Calculated properties

A copper-on-zinc antisite defect in stannite CuZn₂InS₄ was studied in DFT-HSE06, where its (0/1-) defect level above the top of the valence band equals 0.47 eV and its (0/1-) defect level below the bottom of the conduction band equals 1.57 eV.

Within HSE06 + SOC, the strontium gallium aluminum telluride SrGaAlTe₄ (No. 125) is found to have an undoped thermopower at 600 K with ∇T along a of -700 μV K⁻¹ and an intrinsic Seebeck coefficient along the c axis at 600 K of -248 μV K⁻¹.

Au3 Bi2 Ge1 (No. 44) was studied in DFT-r2SCAN, where its Ge-site Vzz equals -0.91 ×10²¹ V/m².

A tellurium-on-molybdenum antisite defect in Mo1 O6 Te1 (No. 148) (Δμ from equilibrium with the host's decomposition products) was studied in r²SCAN with HSE06 band edges (remark: further charges may be stable; Its formation energy is below zero at every Fermi level, so either the crystal takes up this defect in bulk, or a competing phase that would limit it isn't listed), where its formation energy in the 0 charge state with the Fermi level at the valence band maximum equals -0.45 eV.

Within DFT-HSE06, the lanthanum rhodium bromide La₆RhBr₁₀ (No. 2) is found to have a calculated smallest direct gap of 0.62 eV.

Within r²SCAN+rVV10 with HSE06 band edges, the Ir₂Si(100)/GaAs(100) contact (remark: this method failed a lab check: a barrier's change between two metals on one substrate) is found to have an electron barrier height of 0.81 eV and a hole barrier height of 0.50 eV.

the strontium cobalt titanium oxide Sr₂CoTiO₆ (No. 123) was studied in DFT-HSE06, where its calculated VBM–CBM gap equals 0.0 eV.

Within DFT-r2SCAN, 189Os Mössbauer spectroscopy of yttrium osmium oxide Y₅Os₂O₁₂ (No. 12) is found to have an e²qQ for Os of -26.13 mm/s, an Os-site Vzz of -36.7 ×10²¹ V/m² and an EFG asymmetry (Os) of 0.86.

Within r²SCAN + SOC, intermetallic Nb₆VCr (No. 139) is found to have a magnetocrystalline anisotropy coefficient of 0.089 MJ/m³ and a magnetocrystalline anisotropy (MCA) of 0.037 meV per magnetic atom.

Vanadium at the aluminum position in rubidium sodium aluminum fluoride Rb₂NaAl₆F₂₁ (No. 5) (Wyckoff position 4c at (0.19, 0.22, 0.31)) was studied in r²SCAN with HSE06 band edges (remark: By its imaginary polar vibration the perfect crystal would distort at 0 K, and these numbers are for the undistorted form), where its zero-phonon transition energy for electron capture by the q = +1 defect equals 5.72 eV.

BaCuSeF (P4/nmm) was studied in GW (G₀W₀@r²SCAN), where its calculated VBM–CBM gap equals 2.9 eV. In experiments on it, the optical gap is 3.0 eV (at about 300 K).

Within DFT-r2SCAN, P on C's site next to P on C's site in C (Fd-3m) (remark: P_C–P_C(0) is lower with its parts further apart) is found to have a (1+/0) defect level above the top of the valence band of 3.37 eV.